Sr3SiO5 (P4/ncc): theory against experiment

Volume. Calculations give 14.5 Å³/atom with r²SCAN, 14.78 Å³/atom with HSE06, 14.3 Å³/atom with r2SCAN0, 14.32 Å³/atom with PBEsol and 14.18 Å³/atom with r2SCAN+rVV10. In the lab it is 14.45 Å³/atom (diffraction), 14.32 Å³/atom (diffraction) and 14.44 Å³/atom (diffraction).

Lattice constant a. Calculations give 7.036 Å with HSE06 and 6.957 Å with r²SCAN. In the lab it is 6.951 Å (diffraction) and 6.934 Å (diffraction).

Lattice constant c. Calculations give 10.74 Å with HSE06 and 10.79 Å with r²SCAN. Measurements give 10.76 Å (diffraction).